Computed values

compound  space group  case  functional  remark  result  experiment
R-phase BiFeO3  -  (0001) biaxial strain, ε = +2.4%  mBJ  -  largest local magnetic moment (spin contribution) 4.001 μ_B  unstrained BiFeO3 (perovskite, R3c): ordered moment = 3.7 μB (for Fe, neutron diffraction)
ordered ReS1.25Se0.75  No. 6  -  optB88-vdW  -  formation enthalpy -0.4 eV per atom  -
GeSb2Te4  -  2D sheet  PET-OMat-S (machine-learned potential)  -  lowest optical-branch frequency at the BZ center (negative for an imaginary mode) 29.80 cm⁻¹  -
cubic LaAlO3  Pm-3m  -1.5% biaxial strain in the (001) plane  HSE06@PBE  -  calculated band gap Eg 4.9 eV  unstrained LaAlO3 (amorphous): band gap = 5.6 eV
InAlZnO4  R3m  -  DFT-PBE  -  formation enthalpy -2.0 eV per atom  -
ScBN2  No. 156  pressure: 5 GPa  DFT-PBEsol  -  calculated min. direct gap 1.799 eV  -
NaMnAs  No. 129  (110) biaxial strain, ε = +1.2%  DFT-PBEsol  doubtful: the gap is so narrow that the bands may be inverted  hole eff. mass (directional harmonic avg.) 0.365 m0  -
Hf2V  P-3m1  -2% biaxial strain in the (0001) plane  DFT-PBE  -  cell parameter a 3.081 Å; length of lattice vector c 14.04 Å; mass per unit volume 11.74 g cm⁻³; mean nearest-neighbour (NN) spacing 2.797 Å; distance from hafnium to the closest atom in its first coordination shell 2.855 Å; maximum distance from Hf to its first-shell neighbors 3.201 Å  -
wurtzite GaP  No. 186  (0001) biaxial strain, ε = -1.5%  PBE+D4  -  calculated min. direct gap 1.663 eV  GaP (P63mc): band gap = 2.19 eV (nanostructure, film, 10 K, photoluminescence excitation)
Ti6CN5  No. 10  (001) biaxial strain, ε = +2.4%  GFN1-xTB (tight binding)  -  strain-induced change in total energy 14.14 meV per atom; average in-plane stress (σxx + σyy)/2 (tensile > 0) 9.014 GPa  -
Sn3SeTe2  No. 164  +2.4% equibiaxial strain in (0001), other strain components zero  DFT-PBEsol  -  lowest optical-branch frequency at the BZ center (negative for an imaginary mode) -40.77 cm⁻¹  -
MoSSe  No. 8  -  GFN1-xTB (tight binding)  doubtful: it relaxed to a cell whose proportions differ from the given one's by over 8%  atomic volume 19 A^3/atom  -
SrSnS3  No. 62  -  DFT-PBEsol  -  maximum distance from Sn to its first-shell neighbors 2.626 Å  -
WO3  P-421m  -  DFT-r2SCAN  -  cell parameter a 7.563 Å; length of lattice vector c 3.900 Å; mass per unit volume 6.902 g cm⁻³  WO3 (monoclinic, P21/c): density = 7.2 g/cm³
FeSe2  No. 164  -  revTPSS  not the ground state  magnetic moment 0.5 Bohr magnetons per atom  -
SnMoSSe3  No. 156  -  PBE+D3(BJ)  -  atomic volume 21 A^3/atom  -